Calculated properties

Formula & Symmetry & Case & Theory & Remark & Result & expt. \\
\hline
isoferroplatinum (FePt$_3$) & - & external pressure of 7.5 GPa & DFT (PBEsol) & not the ground state & density of states N(E) averaged over approximately E$_F$ ± 0.2 eV 1.185 states/eV per atom; average Fermi velocity 3.110 10⁵ m/s; near-E$_F$ spin polarization -41.20 %; maximum site-projected spin moment 3.117 μB & FePt3 (Pm-3m) at ambient pressure: ordered moment 3.3 μB (for Fe, neutron diffraction) \\
Sn$_4$CSi$_3$ & #38 & +1% isotropic strain within the (001) plane & DFT-LDA & - & density of states N(E) averaged over approximately E$_F$ ± 0.2 eV 0.110 states/eV per atom & - \\
Zr$_2$CuAsP & #156 & external pressure of 10 GPa & HSE06 hybrid DFT & - & density of states N(E) averaged over approximately E$_F$ ± 0.2 eV 0.372 states/eV per atom & - \\
MnPd & P4/mmm & at 12 GPa & HSE06 hybrid DFT & not the ground state & density of states N(E) averaged over approximately E$_F$ ± 0.2 eV 0.275 states/eV per atom; near-E$_F$ spin polarization -21.91 %; maximum site-projected spin moment 4.361 μB & MnPd (CuAuI type, P4/mmm) at ambient pressure: ordered moment 4.4 μB (for Mn, 298 K, neutron diffraction) \\
Ga$_2$B$_2$N$_3$As & #156 & - & rMGGAC & - & density of states N(E) averaged over approximately E$_F$ ± 0.2 eV 0.234 states/eV per atom & - \\
HfPtSe$_3$Te & #8 & external pressure of 1.5 GPa & r2SCAN+rVV10 & - & density of states N(E) averaged over approximately E$_F$ ± 0.2 eV 0.203 states/eV per atom & - \\
TiW$_3$ & #71 & - & MS0 & - & density of states N(E) averaged over approximately E$_F$ ± 0.2 eV 0.718 states/eV per atom; average Fermi velocity 4.507 10⁵ m/s & - \\
TaTiMoPd & #99 & keeping the HfTiMoPd lattice & r2SCAN meta-GGA & - & density of states N(E) averaged over approximately E$_F$ ± 0.2 eV 0.757 states/eV per atom; average Fermi velocity 3.571 10⁵ m/s & - \\